Task: estimate the HSE result for the Gd-Ag-Zn compound Gd2AgZn (P4/mmm, No. 123).
Answer: calculated band gap 0.0 eV

Task: estimate the HSE result for the magnesium tin selenide Mg3SnSe4 (I-42m, No. 121).
Answer: calculated band gap 1.6 eV

Task: estimate the HSE12s result for BrCsO4 (I4_1/amd, No. 141).
Answer: calculated band gap 6.3 eV

Task: estimate the HSE result for Ga2S3TeTl2 (Pm, No. 6) (remark: doubtful: it relaxed to a cell whose proportions differ from the given one's by over 8%).
Answer: calculated band gap 1.0 eV

Task: estimate the HISS result for the (0 1 0) face of magnesium cadmium zinc selenide MgCdZn2Se4 (Cm, No. 8) (8.2 Å thin film).
Answer: calculated band gap 3.3 eV

Q: What does GGA-PBEsol give for the hafnium carbide HfC (P6_3/mmc, No. 194)?
A: The calculated band gap is 0.0 eV.

Task: estimate the HSE result for the (1 1 0) face of HfS3SeSn (Imm2, No. 44) (10.4 Å thin film).
Answer: calculated band gap 1.7 eV

Q: What does r²SCAN give for a thin film exposing the (10-10) face of Sc-Rh-Al-Sn compound Sc3RhAl3Sn2 (thickness ≈ 12 Å, indices referred to the ordered cell, Zr substituted for the outermost Sc)?
A: The calculated band gap is 0.0 eV.

Task: estimate the HSE result for the (1 1 0) face of V-Mo-Pd compound V2MoPd (P4/mmm, No. 123) (10.8 Å thin film).
Answer: calculated band gap 0.0 eV

Q: What does HSE give for the (1 1 0) face of barium indium arsenide Ba3In2As4 (C2/m, No. 12) (12.5 Å thin film)?
A: The calculated band gap is 1.2 eV.

Task: estimate the HSE result for a thin film exposing the (110) face of Mg-Sc-Zr compound MgScZr2 (around 9 angstroms thick, outermost magnesium swapped out for zinc).
Answer: calculated band gap 0.0 eV

Task: estimate the r²SCAN result for the rubidium magnesium arsenide RbMgAs (P4/nmm, No. 129).
Answer: calculated band gap 1.6 eV

Task: estimate the r²SCAN result for the (0 1 0) face of Cu2GeS2Se (Imm2, No. 44) (22.4 Å thin film) (remark: doubtful: the gap is so narrow that the bands may be crossed or inverted).
Answer: calculated band gap 0.1 eV

Task: estimate the LDA result for the (11-20) surface of ZnAlPS (R3m) (17.2 Å film).
Answer: calculated band gap 1.8 eV

Task: estimate the HSEsol result for the (1 1 0) face of La-Cu-Zn compound La5Cu4Zn (P4/mmm, No. 123) (10.2 Å thin film).
Answer: calculated band gap 0.0 eV

Q: What does HSE give for the (10-10) face of Mg-Y-Au compound MgYAu2 (P6_3/mmc, No. 194) (8.0 Å thin film)?
A: The calculated band gap is 0.0 eV.

Q: What does HSE give for In3GaAs4 (Pm-3m)?
A: The calculated band gap is 0.0 eV.
In the lab, In0.75Ga0.25As (alloy, F-43m) shows a band gap of 0.57 eV (12 K, band-to-band photoluminescence peak).

Task: estimate the r²SCAN result for the (0 0 1) face of rock-salt CdO (7.1 Å thin film).
Answer: calculated band gap 0.3 eV
When bulk CdO (Fm-3m) is measured, the optical gap is 2.1 eV (mostly optical values, may exceed electronic gap).

Task: estimate the optB88-vdW result for HfZrIr3W (R3m).
Answer: calculated band gap 0.0 eV

Q: What does HSE give for Ba3Cd3Ga6Li2Zn (C2, No. 5)?
A: The calculated band gap is 0.0 eV.

Q: What does LDA give for the (11-20) face of barium zinc antimonide BaZn2Sb2 (P-3m1, No. 164) (9.1 Å thin film)?
A: The calculated band gap is 0.7 eV.

Task: estimate the HSE03 result for the (10-10) face of Ca-Pd-In-Sn compound Ca3PdIn3Sn2 (P-62m, No. 189) (19.6 Å thin film).
Answer: calculated band gap 0.0 eV

Q: What does HSE give for V6B3C (C2/m)?
A: The calculated band gap is 0.0 eV.

Task: estimate the HSE result for the (1 0 0) face of Ge3SeSn2Te4 (Imm2, No. 44) (6.3 Å thin film).
Answer: calculated band gap 0.2 eV

Task: estimate the HSEsol result for C3HfSi2 (Imm2, No. 44).
Answer: calculated band gap 1.2 eV

Q: What does r²SCAN give for the (1 1 0) face of Nb-Rh-Co compound Nb2RhCo (P4/mmm, No. 123) (4.0 Å thin film)?
A: The calculated band gap is 0.0 eV.

Q: What does HISS give for the (0001) face of Mn-Fe-Ni compound MnFe2Ni2 (R-3m, No. 166) (8.0 Å thin film)?
A: The calculated band gap is 0.0 eV.

Q: What does HSE give for BeCd3S2Te2 (R3m, No. 160)?
A: The calculated band gap is 1.0 eV.

Q: What does HSE give for the (1 0 0) face of Fe-Ni compound Fe3Ni2 (Pmna, No. 53) (6.0 Å thin film)?
A: The calculated band gap is 0.0 eV.

Task: estimate the r²SCAN result for the (100) surface of Cu2Ge3O8 (C2/m) (9.6 Å film) (remark: not the ground state).
Answer: calculated band gap 0.3 eV

Q: What does GGA-PBEsol give for the (11-20) surface of LaYP2 (R-3m) (10.2 Å film)?
A: The calculated band gap is 0.0 eV.

Task: estimate the HSE06+D3(BJ) result for a 2D slab of C2CuF6O6S2 (P-1, No. 2) (1 monolayer).
Answer: calculated band gap 3.9 eV